| formula | symmetry | system | method | remark | result | experimental value |
|---|---|---|---|---|---|---|
| HfZrO4 | P21/m | +1.12% shear strain between [001] and [010] | PBE | - | mean distance to the nearest neighbour 2.067 Å; shortest distance from Zr to its first shell of neighbours 2.076 Å; longest distance from Zr to its first shell of neighbours 2.083 Å | - |
| tin zinc oxide (Sn<sub>4</sub>ZnO<sub>5</sub>) | R-3m | - | PBEsol | - | formation energy -0.95 eV/atom | - |
| ordered Cs<sub>0.5</sub>K<sub>0.5</sub>Br | P-3m1 | +1.5% biaxial strain in the (0001) plane, other dimensions held | PET-OMat-S (machine-learned potential) | - | energy relative to the unstrained cell 1.480 meV/atom; mean in-plane stress, positive in tension 0.347 GPa | - |
| hafnium scandium nitride (HfSc<sub>3</sub>N<sub>4</sub>) | Pm-3m | -1.5% uniaxial strain along [001] | revPBE | - | volume 11.6 Å³/atom | - |
| zinc tantalum oxide (Zn<sub>4</sub>Ta<sub>2</sub>O<sub>9</sub>) | P-3c1 | - | LDA | - | mean electron effective mass 0.51 m_e | - |
| Sc<sub>2</sub>O<sub>2</sub>Se | I4/mmm | - | LDA | - | volume 14.0 Å³/atom | - |
| titanium nickel silicide (Ti<sub>3</sub>NiSi<sub>4</sub>) | Pmm2 | at 16 GPa | AM05 | - | calculated band gap 0.00 eV | - |
| ordered PtGe<sub>0.5</sub>Si<sub>0.5</sub> | Pmc2<sub>1</sub> | - | PBE | - | formation energy -0.53 eV/atom | - |
| potassium lithium telluride (KLiTe) | P4/nmm | +2% biaxial strain in the (001) plane, other dimensions held | SevenNet-l3i5 (machine-learned potential) | without LO-TO splitting | highest zone-center phonon frequency 270 cm-1 | - |
| spinel cadmium chromium sulfide | Fd-3m | - | MACE-MPA-0 (machine-learned potential) | without LO-TO splitting | highest zone-center phonon frequency 351 cm-1 | highest zone-centre phonon 396 cm⁻¹ (cubic spinel, single crystal, Raman scattering) |
| MnBi2P2I2 | R-3m | -1.5% biaxial strain in the (0001) plane | LDA (VWN) | doubtful | density of states within about 0.2 eV of the Fermi level 0.228 states/eV per atom; spin polarisation near the Fermi level -11.06 % | - |
| TiNb2TaC4 | P2/m | +3.6% uniaxial strain along [010], other dimensions held | r²SCAN | without LO-TO splitting | highest zone-center phonon frequency 697 cm-1 | - |
| tetragonal molybdenum digermanide | - | - | SevenNet-l3i5 (machine-learned potential) | - | volume 15.4 Å³/atom | MoGe2 (Pnma): volume 15.65 Å³/atom (diffraction) |
| Mn-Sn compound MnSn | P2<sub>1</sub>3 | - | LDA | - | net magnetic moment 1.20 μB/atom | - |
| CaZnGe2O6 | P4/mmm | - | PBEsol | - | density 5.640 g/cm³; mean distance to the nearest neighbour 1.999 Å; lattice constant a 3.716 Å; lattice constant c 7.395 Å; mean distance from the Ge site to its 6 nearest neighbours 1.855 Å | - |
| Fe2Co3O5 | C2/m | - | PBE+U | - | largest spin moment on one atom 3.770 μB | - |
| indium aluminum sulfide (InAlS<sub>3</sub>) | Cm | -2% uniaxial strain along [010] | PBE+D3(BJ) | - | lattice constant a 6.327 Å; lattice constant b 3.602 Å; lattice constant c 8.970 Å; density 3.867 g/cm³; mean distance to the nearest neighbour 2.396 Å; shortest distance from In to its first shell of neighbours 2.458 Å | - |
| TiNbO4 | Pca21 | - | PBE | - | lattice constant a 9.427 Å; lattice constant b 5.328 Å; lattice constant c 5.625 Å; density 4.814 g/cm³; mean distance to the nearest neighbour 1.941 Å; shortest distance from Ti to its first shell of neighbours 1.923 Å | - |
| hafnium tantalum carbide (HfTa<sub>2</sub>C<sub>3</sub>) | Immm | -0.5% biaxial strain in the (001) plane | LDA+SOC | - | density of states within about 0.2 eV of the Fermi level 0.276 states/eV per atom | - |
| V10Sn3Si3 | P-62m | -2.4% biaxial strain in the (10-10) plane | r²SCAN | - | lattice constant c 4.906 Å; density 6.779 g/cm³; mean distance to the nearest neighbour 2.443 Å; shortest distance from Sn to its first shell of neighbours 2.590 Å; longest distance from Sn to its first shell of neighbours 2.907 Å; strain normal to the (10-10) plane 2.078 % | - |
| CaH<sub>2</sub>GeO<sub>4</sub> | I-42d | at 6 GPa | r²SCAN | - | mean electron effective mass 0.44 m_e | - |
| MnFeP<sub>2</sub>Se<sub>6</sub> | - | sheet, on the lattice of MnFeP2S6 | PBEsol | - | largest spin moment on one atom 3.887 μB | - |
| BaPbO2S | P4/mmm | at 3 GPa | PBE | - | volume 19.7 Å³/atom | - |
| vanadium diphosphide (VP<sub>2</sub>) | C2/m | - | PBEsol | - | formation energy -0.74 eV/atom | - |
| ordered GeS<sub>0.5</sub>Se<sub>0.5</sub> | Pmc2<sub>1</sub> | +3% biaxial strain in the (001) plane | PBE0@PBE | - | calculated band gap 2.33 eV | unstrained GeS0.5Se0.5 (alloy, Pnma): band gap 1.38 eV (polarised absorption and photoreflectance) |
| WO3 | Cmcm | +0.8% biaxial strain in the (010) plane | PBE | - | longest distance from O to its first shell of neighbours 1.922 Å; strain normal to the (010) plane -0.772 % | - |
| Hg<sub>4</sub>S<sub>2</sub>SeTe | P3m1 | - | Stillinger-Weber (force field) | - | elastic constant C44 17.53 GPa; Poisson's ratio (Hill average) 0.352; longitudinal speed of sound in a polycrystal 3.126 km/s; transverse speed of sound in a polycrystal 1.495 km/s; elastic Debye temperature 165.4 K | - |
| MgZnO2 | P3m1 | +1.5% biaxial strain in the (11-20) plane | PBE | - | strain normal to the (11-20) plane -1.401 % | - |
| Ti2CN | Pmm2 | +1.6% uniaxial strain along [010], other dimensions held | PBE | - | density of states within about 0.2 eV of the Fermi level 0.743 states/eV per atom; mean Fermi velocity 2.245 10⁵ m/s; energy relative to the unstrained cell 3.565 meV/atom; uniaxial stress, positive in tension 6.619 GPa | - |
| CdZn2Te3 | P3m1 | - | r²SCAN | - | bulk modulus 46 GPa | - |
| yttrium scandium gallium nitride (YSc<sub>3</sub>Ga<sub>3</sub>N<sub>7</sub>) | R3m | - | PBEsol | - | density 5.796 g/cm³; mean distance to the nearest neighbour 2.196 Å; lattice constant a 3.154 Å; lattice constant c 52.99 Å; mean distance from the Ga site to its 6 nearest neighbours 2.171 Å | - |
| Lu-Au-Al compound LuAu<sub>3</sub>Al<sub>7</sub> | R-3c | +1% uniaxial strain along [11-20], other dimensions held | PBE | - | calculated band gap 0.00 eV | - |